DFT results

1. Co$_3$Al$_2$GeO$_8$ in Imm2: PET-OMat-S (machine-learned potential) atomic volume 10.2 Å3/atom
2. SnSi$_4$C$_2$Ge$_3$ in Cm, +2% uniaxial strain along [001]: PET-OMat-S (machine-learned potential) atomic volume 17.5 Å3/atom
3. VFeCoZn in P$\bar{4}$3m: PBE atomic volume 11.6 Å3/atom
4. c-BN, +1.2% uniaxial strain along [110]: r2SCAN atomic volume 5.9 Å3/atom [experiment: unstrained BN (F-43m): volume = 5.91 Å³/atom (diffraction)]
5. Be$_2$Mn in P6$_3$/mmc, +1.6% biaxial strain in the (0001) plane: PBE atomic volume 8.6 Å3/atom
6. TlNiO$_2$ in P6$_3$/mmc: PBE+U atomic volume 14.0 Å3/atom
7. NaSb$_2$NbO$_6$ in P4mm: PBE atomic volume 15.0 Å3/atom
8. ZrW2 in Fd-3m: PET-OMat-S (machine-learned potential) atomic volume 18.8 Å3/atom [experiment: volume = 18.51 Å³/atom (diffraction)]